Benchmark for AgC6F5 (Cmcm)

Volume. Calculations give 13.43 Å³/atom with HSE06+D3, 12.53 Å³/atom with r²SCAN+D3(BJ), 12.54 Å³/atom with r²SCAN+rVV10, 12.77 Å³/atom with PET-MAD-S 1.6+D3(BJ) (machine-learned potential) and 12.93 Å³/atom with rev-vdW-DF2. Experiment gives 13.15 Å³/atom (173 K, diffraction).